Computed values

compound & symmetry & system & method & remark & result & expt. \\
\hline
Hf₅CN₄ & #166 & +1.5% biaxial strain in the (0001) plane & LDA & - & average volume per atom 11.5 Å^3/atom & - \\
FeCoB2 & I-4m2 & - & LDA & - & average volume per atom 7.6 Å^3/atom & - \\
B2 LiMg & - & - & PBEsol & - & DOS near EF (about ±0.2 eV) 0.412 states/eV per atom; Fermi-surface average of vF 9.208 10⁵ m/s; polycrystalline shear modulus in the Voigt-Reuss-Hill approximation 17.21 GPa; E_Hill 42.51 GPa; elastic stiffness constant C11 36.80 GPa; elastic stiffness constant C12 21.67 GPa & - \\
InBNP & R3m & - & PBE+D3 & - & average volume per atom 13.9 Å^3/atom & - \\
cubic Li₃Bi & - & - & PBE & - & calculated Eg 0.38 eV & band gap = 0.7 eV (thermal gap) \\
WO₃ & #113 & at 8 GPa & r2SCAN & - & density 7.146 g/cm^3; mean distance to the closest neighbouring atom 1.793 Å; minimum distance from W to any other atom 1.773 Å & WO3 (P21/c) at ambient pressure: density = 7.16 g/cm³ (specific gravity) \\
In₂MnFeO₆ & #187 & - & PBE & doubtful & DOS near EF (about ±0.2 eV) 0.128 states/eV per atom; spin polarisation of the electronic states near the Fermi level -21.19 % & - \\
Pb₂FeNbO₆ & #123 & +1.6% biaxial strain in the (001) plane & MACE-MPA-0 (machine-learned potential) & - & average volume per atom 13.6 Å^3/atom & - \\
Hf8O13 & R-3 & +0.8% biaxial strain in the (10-10) plane & LAK & - & calculated minimum direct band gap 1.047 eV & - \\
MgZn5Se3Te3 & P3m1 & +2.25% shear strain between [11-20] and [0001] & vdW-DF-cx & doubtful: the differences between the cells may be largely numerical noise or rounding & conduction-band effective mass 0.12 m_0 & - \\
In₂AlP₂Sb & #44 & - & PBEsol & - & cell parameter a 4.191 Å; cell parameter along the b axis 4.233 Å; unit cell dimension c 17.87 Å; density 4.613 g/cm^3; mean distance to the closest neighbouring atom 2.526 Å; shortest In–neighbor distance in the first coordination shell 2.554 Å & - \\
ordered CdS₀.₆Se₀.₄ & #160 & +1% biaxial strain in the (0001) plane & PBEsol & - & calculated minimum direct band gap 0.629 eV & - \\
ordered In₀.₅Al₀.₅N & #156 & +1% uniaxial strain along [0001] & PBE & - & cell parameter a 3.333 Å; unit cell dimension c 16.61 Å; density 5.295 g/cm^3; mean distance to the closest neighbouring atom 1.987 Å; shortest Al–neighbor distance in the first coordination shell 1.891 Å; longest center-to-vertex distance in the Al coordination polyhedron 2.007 Å & - \\
ordered MoSe₁.₅Te₀.₅ & #156 & +1% biaxial strain in the (0001) plane, other dimensions held & PBE0@PBE & - & calculated minimum direct band gap 2.243 eV & MoSe1.5Te0.5 (alloy, P63/mmc): optical gap = 1.42 eV (1 layer, photoluminescence peak) \\
TiV₂NbO₈ & #12 & -1% biaxial strain in the (010) plane & PBE & - & magnetic moment per atom 0.25 μB per atom & - \\
BaFe₂P₂I₂ & #71 & spins ferromagnetic & PBEsol & - & calculated Eg 0.00 eV & - \\
LiCu7O4 & P2/m & - & MACE-MPA-0+D3(BJ) (machine-learned potential) & - & incompressibility 116 GPa & - \\
Ba₂FeTaO₆ & #123 & +3% biaxial strain in the (001) plane & PBE & not the ground state & relative change in the (001) interplanar spacing -2.893 % & - \\
ordered Ge₀.₃₁₂₅Si₀.₆₈₇₅ & #6 & +2% biaxial strain in the (010) plane & PBE & - & strain energy 9.340 meV atom⁻¹; average in-plane normal stress (+ tensile, − compressive) 3.525 GPa & - \\
Ga₂AlN₃ & #156 & - & PET-OMAD-S (machine-learned potential) & - & average volume per atom 11.1 Å^3/atom & - \\
ordered Hf₀.₅Zr₀.₅Se₂ & #7 & +1% biaxial strain in the (010) plane & HSE06@PBE & - & calculated Eg 1.69 eV & - \\
CoPtNi₂Si₄ & #6 & - & SevenNet-l3i5 (machine-learned potential) & - & average volume per atom 12.8 Å^3/atom & - \\
Mg2AsBr & R-3m & - & PBE & - & E_f -0.89 eV per atom & - \\
Al4PAsSb2 & R3m & - & PBEsol & - & E_f -0.24 eV per atom & - \\